{"compound": "PdPt3SiGe3", "space_group": "Pm", "system": "under biaxial strain of -0.5% in the (001) plane", "method": "r2SCAN", "longest Ge bond length in the first coordination shell [angstrom]": 2.998, "perpendicular strain ε_⊥ along the (001) normal [%]": 0.554}
{"compound": "In3AlAs4", "space_group": "Cm", "system": "Cm order with 46% unlike pairs", "method": "HSEsol", "calculated bandgap [eV]": 0.63}
{"compound": "In3Cu5O4", "space_group": "C2/m", "method": "MACE-MPA-0 (machine-learned potential)", "remark": "without LO-TO splitting", "highest-frequency Γ mode without LO–TO splitting [1/cm]": 653}
{"compound": "α-cristobalite SiO2", "space_group": "P41212", "method": "PBE+D3(BJ)", "energy difference ΔE with respect to the P6222 phase [meV/atom]": -0.65}
{"compound": "MgCu3O4", "space_group": "P4mm", "system": "same cell size and shape as MgSn3O4", "method": "rev-vdW-DF2", "average distance from each atom to its closest neighbor [angstrom]": 1.947, "average of the 4 shortest interatomic distances from the Cu site [angstrom]": 1.946}
{"compound": "ordered In0.5Al0.5Sb", "space_group": "P3m1", "system": "uniaxial strain ∥ [11-20]: +1%", "method": "GLLB-SC", "average electron effective mass [m_e]": 0.06}
{"compound": "ZrSiC2", "space_group": "P63mc", "method": "PET-OMat-S+D3(BJ) (machine-learned potential)", "formation energy [eV per atom]": 0.03}
{"compound": "WMo3Ni4", "space_group": "P-6m2", "method": "PBE", "density ρ [g cm⁻³]": 10.83, "average distance from each atom to its closest neighbor [angstrom]": 2.653, "lattice parameter along the a axis [angstrom]": 2.696, "c-axis lattice parameter [angstrom]": 17.20, "average of the 12 shortest interatomic distances from the Ni site [angstrom]": 2.675}
{"compound": "HgAl2SiO6", "space_group": "P-3m1", "method": "PBE+D3(BJ)", "lattice parameter along the a axis [angstrom]": 2.951, "c-axis lattice parameter [angstrom]": 14.70, "density ρ [g cm⁻³]": 5.674, "average distance from each atom to its closest neighbor [angstrom]": 1.847}
{"compound": "ordered Si0.5Ge0.5", "space_group": "P63/mmc", "method": "MACE-MPA-0 (machine-learned potential)", "mean atomic volume [Å^3/atom]": 18.4}
{"compound": "Sr2TiNbO6", "space_group": "P4/mmm", "system": "+0.75% shear strain between [110] and [001]", "method": "PBEsol", "average distance from each atom to its closest neighbor [angstrom]": 2.137, "distance from strontium to the closest atom in its first coordination shell [angstrom]": 2.791, "longest Sr bond length in the first coordination shell [angstrom]": 2.812}
{"compound": "Sb2SeTe2", "system": "sheet, +0.5% biaxial strain in its plane", "method": "GLLB-SC", "calculated E_g (direct) [eV]": 1.456}
{"compound": "Ce2SbBi", "space_group": "R-3m", "method": "PBEsol", "mean carrier speed at the Fermi energy [10⁵ m/s]": 0.601, "maximum spin magnetic moment on a single atom [μ_B]": 0.729}
{"compound": "Sc2InAlN4", "space_group": "Cmmm", "system": "uniaxial strain ∥ [100]: +1%", "method": "PBE", "direction-averaged hole mass m_h (harmonic mean) [m_e]": 0.283, "strain energy [meV/atom]": 1.120, "uniaxial stress (tension positive) [GPa]": 3.347}
{"compound": "SrPbRu2O6", "space_group": "Amm2", "method": "PBEsol", "lattice parameter along the a axis [angstrom]": 7.398, "cell length b [angstrom]": 3.217, "c-axis lattice parameter [angstrom]": 10.08, "density ρ [g cm⁻³]": 8.207, "average distance from each atom to its closest neighbor [angstrom]": 2.088, "distance from ruthenium to the closest atom in its first coordination shell [angstrom]": 1.931}
{"compound": "BaFe2P2I2", "space_group": "Immm", "system": "uniaxial strain ∥ [100]: +1%", "method": "MACE-MPA-0 (machine-learned potential)", "remark": "doubtful: it relaxed to a cell whose proportions differ from the given one's by over 8%", "mean atomic volume [Å^3/atom]": 30.3}
{"compound": "Ge2BiSb3Te8", "space_group": "R3m", "system": "under biaxial strain of +1% in the (0001) plane", "method": "PBE", "lattice parameter along the a axis [angstrom]": 4.375, "c-axis lattice parameter [angstrom]": 79.49, "density ρ [g cm⁻³]": 6.580, "average distance from each atom to its closest neighbor [angstrom]": 3.035, "distance from bismuth to the closest atom in its first coordination shell [angstrom]": 3.093, "longest Bi bond length in the first coordination shell [angstrom]": 3.363}
{"compound": "AgLiTa2S6", "space_group": "Cmmm", "method": "PBEsol", "formation energy [eV per atom]": -0.69}
{"compound": "BST50 (BaSrTi2O6)", "space_group": "P4/mmm", "system": "under biaxial strain of +1.5% in the (001) plane", "method": "GW (G0W0 from PBE)", "calculated bandgap [eV]": 3.16, "measured": "Ba0.5Sr0.5TiO3 (alloy, Pm-3m): optical gap = 3.05 eV (film, spin-coated at 5500 rpm on Si(100), annealed 850 C, reflectance Tauc plot)"}
{"compound": "ordered CdSe0.2Te0.8", "space_group": "Imm2", "method": "PBEsol", "mean atomic volume [Å^3/atom]": 32.9}
{"compound": "GeSb2Se4", "space_group": "R-3m", "method": "r2SCAN", "remark": "doubtful", "density of states within about 0.2 eV of the Fermi energy [states/eV per atom]": 0.339}
{"compound": "thallium bismuth sulfide (TlBiS2)", "space_group": "R-3m", "system": "uniaxial strain ∥ [11-20]: -1.2%", "method": "PBEsol", "remark": "without LO-TO splitting", "highest-frequency Γ mode without LO–TO splitting [1/cm]": 239}
{"compound": "zirconium nitride (ZrN)", "space_group": "P63/mmc", "system": "under biaxial strain of -3% in the (0001) plane", "method": "WC", "wavenumber of the lowest-lying optical phonon at the Brillouin zone centre (negative if imaginary) [1/cm]": 191.2}
{"compound": "stannite Cu2HgGeS4", "system": "uniaxial strain ∥ [110]: +1.5%", "method": "RPBE+D3", "remark": "doubtful: the gap is so narrow that the bands may be crossed or inverted", "calculated bandgap [eV]": 0.06, "measured": "unstrained Cu2HgGeS4 (high-temperature orthorhombic, Pmn21): band gap = 1.6 eV"}
{"compound": "indium monosulfide (InS)", "space_group": "Fm-3m", "system": "same cell size and shape as InSe", "method": "PBE", "density of states within about 0.2 eV of the Fermi energy [states/eV per atom]": 0.573, "mean carrier speed at the Fermi energy [10⁵ m/s]": 6.749, "elastic stiffness c11 [GPa]": 17.49, "elastic stiffness c12 [GPa]": 37.65, "elastic stiffness c44 [GPa]": 19.53}
{"compound": "Al3B5N8", "space_group": "Amm2", "system": "at p = 4 GPa", "method": "rev-vdW-DF2", "calculated E_g (direct) [eV]": 2.619}
{"compound": "CdPbSTe", "space_group": "P3m1", "method": "PBE", "calculated E_g (direct) [eV]": 1.133}
{"compound": "ScYO3", "space_group": "R3c", "system": "-2.25% strain along the [0001] axis, no transverse cell relaxation", "method": "r2SCAN", "calculated E_g (direct) [eV]": 4.990}
{"compound": "LaYAl2O6", "space_group": "R32", "method": "LAK", "formation energy [eV per atom]": -3.63}
{"compound": "cubic calcium stannate", "method": "PET-OMAD-S (machine-learned potential)", "mean atomic volume [Å^3/atom]": 13.0, "measured": "volume = 10.97 Å³/atom (diffraction)"}
{"compound": "Ti2W5", "space_group": "Fmmm", "system": "+1.5% strain along the [001] axis, no transverse cell relaxation", "method": "PET-MAD-S 1.6 (machine-learned potential)", "strain energy [meV/atom]": 3.229, "uniaxial stress (tension positive) [GPa]": 4.238}
{"compound": "CuGe2TiO5", "space_group": "P3m1", "system": "same cell size and shape as CuGe2SnO5", "method": "LDA", "density of states within about 0.2 eV of the Fermi energy [states/eV per atom]": 0.332}